DFT results

Calculations on Ca2PdCuP2 (P-6m2) with HSE06 yield a density of states within about 0.2 eV of the Fermi level of 0.136 states/eV per atom.

Calculations on AlCoCu2Pt2 (Fmm2) (P = 6 GPa) with PBEsol yield a lattice constant a of 4.625 Å, a lattice constant b of 7.695 Å, a lattice constant c of 8.724 Å, a density of 12.90 g/cm³, a mean distance to the nearest neighbour of 2.385 Å and a shortest distance from Pt to its first shell of neighbours of 2.530 Å.

With rVV10, we obtain for beta-acetonitrile (C2H3N) (Cmc21) (at 2 GPa) a volume of 8.4 Å³/atom. Experimentally, C2H3N (Cmc21) at ambient pressure has a volume of 10.74 Å³/atom (206 K, diffraction).

With LDA, we obtain for IrMn (P4/mmm) (ε_biax = +1.5% in the (001) plane) a volume of 12.5 Å³/atom. When unstrained IrMn (P4/mmm) is measured, the volume is 13.53 Å³/atom (diffraction).